Calculated properties

Na2SrSiO4 (I-42m) | HSE06 hybrid DFT | mass density 3.565 g cm⁻³ | average nearest-neighbor distance 1.919 angstrom | lattice parameter a 5.676 angstrom | c 6.526 angstrom | average distance between Na and its 4 nearest neighbours 2.223 angstrom
rhombohedral TiV3O6 (R3, No. 146) | r2SCAN meta-GGA | mass density 4.840 g cm⁻³ | average nearest-neighbor distance 1.963 angstrom | lattice parameter a 5.013 angstrom | c 14.03 angstrom | mean bond length between the Ti site and its 6 nearest neighbours 2.004 angstrom
tetragonal BaSrTi2N4 (I-4, No. 82) | r2SCAN meta-GGA | mass density 4.785 g cm⁻³ | average nearest-neighbor distance 2.112 angstrom | lattice parameter a 5.691 angstrom | c 8.072 angstrom | average distance between Ba and its 4 nearest neighbours 2.713 angstrom | average distance between Sr and its 4 nearest neighbours 2.648 angstrom
tetragonal Zn2SiTe4 (I-42m, No. 121) | r2SCAN meta-GGA | mass density 5.202 g cm⁻³ | average nearest-neighbor distance 2.566 angstrom | lattice parameter a 6.150 angstrom | c 11.30 angstrom | average distance between Zn and its 4 nearest neighbours 2.654 angstrom
orthorhombic Ba4Pt4Zn3Cd (Imm2, No. 44) | r2SCAN meta-GGA | mass density 8.465 g cm⁻³ | average nearest-neighbor distance 2.848 angstrom | lattice parameter a 4.487 angstrom | unit-cell parameter b 18.20 angstrom | c 7.871 angstrom | average distance between Zn and its 3 nearest neighbours 2.575 angstrom
monoclinic CsRbThSnS4 (P2/m, No. 10) | HSE06 hybrid DFT | mass density 4.710 g cm⁻³ | average nearest-neighbor distance 2.967 angstrom | lattice parameter a 7.448 angstrom | unit-cell parameter b 4.246 angstrom | c 8.119 angstrom | lattice angle β of the conventional cell 106.8 deg
CaMgBiBr (R-3m) | HSE06+D3 | mass density 4.738 g cm⁻³ | average nearest-neighbor distance 2.920 angstrom | lattice parameter a 4.627 angstrom | c 40.07 angstrom | mean bond length between the Br site and its 3 nearest neighbours 2.978 angstrom
YCu2Al3 (P6/mmm) | DFT (PBEsol) | mass density 5.066 g cm⁻³ | average nearest-neighbor distance 2.610 angstrom | lattice parameter a 5.293 angstrom | c 4.011 angstrom | mean bond length between the Y site and its 18 nearest neighbours 3.232 angstrom
tetragonal NaGaSnO4 (I-4, No. 82) | HSE06 hybrid DFT | mass density 4.009 g cm⁻³ | average nearest-neighbor distance 1.929 angstrom | lattice parameter a 5.301 angstrom | c 8.120 angstrom | mean bond length between the Sn site and its 4 nearest neighbours 1.949 angstrom
tetragonal SrHg2Sn2 (I4/mmm, No. 139) | r2SCAN meta-GGA | mass density 8.466 g cm⁻³ | average nearest-neighbor distance 3.004 angstrom | lattice parameter a 4.776 angstrom | c 12.49 angstrom | mean bond length between the Sn site and its 8 nearest neighbours 3.172 angstrom
tetragonal GdCo2Si2 (I4/mmm, No. 139) | DFT (PBEsol) | mass density 7.664 g cm⁻³ | average nearest-neighbor distance 2.400 angstrom | lattice parameter a 3.839 angstrom | c 9.740 angstrom | mean bond length between the Co site and its 4 nearest neighbours 2.252 angstrom; vs lab value: a = 3.911, c = 9.803 Å (tetragonal ThCr2Si2 type, powder X-ray diffraction)
trigonal BeZn3Se4 (P3m1, No. 156) | r2SCAN meta-GGA | mass density 5.058 g cm⁻³ | average nearest-neighbor distance 2.371 angstrom | lattice parameter a 3.911 angstrom | c 12.91 angstrom | mean bond length between the Se site and its 4 nearest neighbours 2.405 angstrom
tetragonal Hf2RhCu3 (P4mm, No. 99) | r2SCAN meta-GGA | mass density 11.84 g cm⁻³ | average nearest-neighbor distance 2.682 angstrom | lattice parameter a 3.324 angstrom | c 8.258 angstrom | mean bond length between the Cu site and its 10 nearest neighbours 2.723 angstrom
InAl2GaO6 (Cm) | HSE06 hybrid DFT | mass density 5.149 g cm⁻³ | average nearest-neighbor distance 1.843 angstrom | lattice parameter a 12.35 angstrom | unit-cell parameter b 3.068 angstrom | c 5.840 angstrom | lattice angle β of the conventional cell 102.9 deg
Hf4GaPb (I422) | r2SCAN meta-GGA | mass density 12.88 g cm⁻³ | average nearest-neighbor distance 2.847 angstrom | lattice parameter a 6.846 angstrom | c 5.451 angstrom | mean bond length between the Ga site and its 10 nearest neighbours 2.898 angstrom
monoclinic Sc3Hf2ZrP6 (C2/m, No. 12) | r2SCAN meta-GGA | mass density 5.797 g cm⁻³ | average nearest-neighbor distance 2.628 angstrom | lattice parameter a 6.452 angstrom | unit-cell parameter b 11.17 angstrom | c 6.482 angstrom | lattice angle β of the conventional cell 109.4 deg
rhombohedral BiGaSe3 (R3m, No. 160) | r2SCAN+D3(BJ) | mass density 6.793 g cm⁻³ | average nearest-neighbor distance 2.697 angstrom | lattice parameter a 3.902 angstrom | c 28.67 angstrom | mean bond length between the Ga site and its 6 nearest neighbours 2.671 angstrom
triclinic Li2InGaS3Se (P1, No. 1) | r2SCAN meta-GGA | mass density 3.493 g cm⁻³ | average nearest-neighbor distance 2.363 angstrom | lattice parameter a 5.681 angstrom | unit-cell parameter b 5.744 angstrom | c 6.752 angstrom | average distance between In and its 4 nearest neighbours 2.504 angstrom
hexagonal ScSeH (P-6m2, No. 187) | r2SCAN meta-GGA | mass density 4.954 g cm⁻³ | average nearest-neighbor distance 2.320 angstrom | lattice parameter a 3.612 angstrom | c 3.706 angstrom | mean bond length between the Se site and its 12 nearest neighbours 2.790 angstrom
trigonal CdSnTeO6 (P312, No. 149) | HSE06 hybrid DFT | mass density 6.474 g cm⁻³ | average nearest-neighbor distance 1.988 angstrom | lattice parameter a 5.271 angstrom | c 4.848 angstrom | mean bond length between the Sn site and its 6 nearest neighbours 2.057 angstrom
tetragonal YMo5 (P4/mmm, No. 123) | r2SCAN meta-GGA | mass density 9.043 g cm⁻³ | average nearest-neighbor distance 2.761 angstrom | lattice parameter a 3.191 angstrom | c 10.26 angstrom | mean bond length between the Y site and its 14 nearest neighbours 3.173 angstrom
monoclinic GaSc2In2N5 (C2/m, No. 12) | r2SCAN meta-GGA | mass density 6.581 g cm⁻³ | average nearest-neighbor distance 2.212 angstrom | lattice parameter a 10.65 angstrom | unit-cell parameter b 3.207 angstrom | c 7.805 angstrom | lattice angle β of the conventional cell 119.6 deg
tetragonal ordered Cd0.5Hg0.5S (P-4m2, No. 115), periodic 3/3 multilayer | r2SCAN meta-GGA | mass density 6.090 g cm⁻³ | average nearest-neighbor distance 2.554 angstrom | lattice parameter a 4.177 angstrom | c 17.69 angstrom | average distance between Cd and its 4 nearest neighbours 2.546 angstrom | average distance between Hg and its 4 nearest neighbours 2.566 angstrom
cubic barium zirconium selenide (Pm-3m, No. 221) | r2SCAN meta-GGA | mass density 5.312 g cm⁻³ | average nearest-neighbor distance 2.848 angstrom | lattice parameter a 5.260 angstrom | mean bond length between the Se site and its 2 nearest neighbours 2.630 angstrom
tetragonal YPt2Zn (I4/mmm, No. 139) | r2SCAN meta-GGA | mass density 12.96 g cm⁻³ | average nearest-neighbor distance 2.874 angstrom | lattice parameter a 4.237 angstrom | c 7.771 angstrom | mean bond length between the Zn site and its 12 nearest neighbours 2.915 angstrom
hexagonal TiRu5 (P-62m, No. 189) | r2SCAN meta-GGA | mass density 11.06 g cm⁻³ | average nearest-neighbor distance 2.665 angstrom | lattice parameter a 4.713 angstrom | c 4.317 angstrom | mean bond length between the Ti site and its 12 nearest neighbours 2.705 angstrom
rhombohedral LuRhF6 (R-3, No. 148) | DFT (PBEsol) | mass density 5.442 g cm⁻³ | average nearest-neighbor distance 1.988 angstrom | c 14.20 angstrom | mean bond length between the Lu site and its 6 nearest neighbours 2.127 angstrom
tetragonal WCu4 (I4/mmm, No. 139) | r2SCAN meta-GGA | mass density 11.71 g cm⁻³ | average nearest-neighbor distance 2.536 angstrom | lattice parameter a 2.606 angstrom | c 18.30 angstrom | mean bond length between the Cu site and its 12 nearest neighbours 2.582 angstrom
Zn3Al (Pm-3m) | DFT (PBEsol) | mass density 6.281 g cm⁻³ | average nearest-neighbor distance 2.753 angstrom | lattice parameter a 3.893 angstrom | avg. 1NN shell distance (Zn site) 2.813 angstrom
orthorhombic TaPdGeSi (Pmn21, No. 31) | DFT (PBEsol) | mass density 10.23 g cm⁻³ | average nearest-neighbor distance 2.555 angstrom | lattice parameter a 2.964 angstrom | unit-cell parameter b 6.139 angstrom | c 6.924 angstrom | mean bond length between the Ta site and its 10 nearest neighbours 2.775 angstrom
trigonal Zr2SnSe3Te3 (P3m1, No. 156) | rVV10 | mass density 5.744 g cm⁻³ | average nearest-neighbor distance 2.842 angstrom | lattice parameter a 3.956 angstrom | c 19.65 angstrom | mean bond length between the Sn site and its 6 nearest neighbours 2.968 angstrom
CdHg3Zn2Se6 (P1) | r2SCAN meta-GGA | mass density 6.775 g cm⁻³ | average nearest-neighbor distance 2.526 angstrom | lattice parameter a 7.341 angstrom | unit-cell parameter b 7.343 angstrom | c 7.362 angstrom | average distance between Cd and its 4 nearest neighbours 2.649 angstrom